Calculated properties

As measured, unstrained SnS (GeS type, Pnma) has a density of 5.19 g/cm³ (X-ray density, X-ray diffraction). With r2SCAN+rVV10, we obtain for SnS (P2₁/m) (-1% equibiaxial strain in (001)) a cell parameter a of 4.211 angstrom, a cell parameter along the b axis of 3.976 angstrom, a lattice parameter c of 6.015 angstrom, a density of 5.234 g/cm3, an avg. NN distance rNN of 2.621 angstrom and a distance from tin to the closest atom in its first coordination shell of 2.621 angstrom.

Calculations on MoBaCl₆ (R3̄) with PBEsol+DMFT yield a largest persistent d-electron local moment in the paramagnet of 1.838 μB and a largest equal-time local magnetic moment of any d shell of 2.249 μB.

Calculations on GaHg₂NaS₄ (I4̄2m) (+0.75% equibiaxial strain in (001)) with r2SCAN meta-GGA yield an effective mass of electrons of 0.15 m0.

Experiment gives UAs (Fm-3m) a band gap of 0 eV (a metal, no gap). With PBEsol+SOC, we obtain for B2 UAs a theoretical Eg of 0.00 eV.

Calculations on IrU (P2₁/c) (+4.5% [010] uniaxial strain, lateral dimensions fixed) with DFT (PBEsol) yield an avg. NN distance rNN of 2.785 angstrom, a distance from uranium to the closest atom in its first coordination shell of 2.771 angstrom and a maximum first-shell U–neighbour separation r_max of 3.063 angstrom.

Calculations on PdPtSe₃S (C2/m) (ordered, space group P1̄, 46% unlike pairs) with PBEsol+DMFT yield a largest persistent d-electron local moment in the paramagnet of 0.050 μB, a largest equal-time local magnetic moment of any d shell of 0.959 μB and a mass enhancement m*/m of 1.028.

With optPBE-vdW, we obtain for MnP-type PdSi (Pnma) (at p = 1.5 GPa) a density of states N(E) averaged over approximately EF ± 0.2 eV of 0.256 states/eV per atom.

Calculations on HgPb₂S₃ (I4/mmm) with r2SCAN meta-GGA yield a formation enthalpy of -0.48 eV atom⁻¹.

With SevenNet-0 (machine-learned potential), we obtain for GaRh₆Mo (P4/mmm) (ε_[100] = -1.2%, uniaxial) an E_strain of 1.090 meV atom⁻¹ and a uniaxial stress (+ tensile, − compressive) of -2.054 GPa.

With DFT (PBEsol), we obtain for Al₂Ag₂S₂TeSe (P1) (ordered, space group P1, 50% unlike pairs) an atomic volume of 23.3 Å³ per atom.

Calculations on Cd₆ZnBa (P4/mmm) (+2% equibiaxial strain in (110)) with HSE06 hybrid DFT yield an atomic volume of 27.1 Å³ per atom.

Calculations on CoAlNb (P6₃/mmc) with HSE12 (remark: doubtful: a missing or small moment may come from starting with too little spin, or none) yield an atomic volume of 13.8 Å³ per atom.

With HSE06 hybrid DFT, we obtain for ZrCu₂Tl₂Se₄ (C2/m) an atomic volume of 23.8 Å³ per atom.

Calculations on C₆H₇N₃O₃ (P2₁/c) ((001) biaxial strain, ε∥ = +1.6%, ε⊥ = 0) with N12 (remark: doubtful) yield an effective mass of electrons of 4.99 m0.

With HSE12s, we obtain for Ni₇Co₂MoW₂ (C2/m) (-3% equibiaxial strain in (010)) a density of states N(E) averaged over approximately EF ± 0.4 eV of 0.580 states/eV per atom.

In the lab, Co (P63/mmc) shows a volume of 11.08 Å³/atom (diffraction). Calculations on alpha-Co (P6₃/mmc) with DFT (PBEsol) yield an atomic volume of 10.3 Å³ per atom.